HfWTe2 (space group P21/m) by vdW-DF3-opt2 → mass density 10.34 g cm⁻³, ΔE vs. competing phases 530 meV atom⁻¹, D(E_F) 0.33 per eV per atom
Be2O4Si (space group I-4) by r2SCAN, at 300 K with vibrations → r2SCAN volume at 300 K including vibrational effects 8.63 Å3/atom [measured: Be2O4Si (R-3): volume = 8.85 Å³/atom (diffraction)]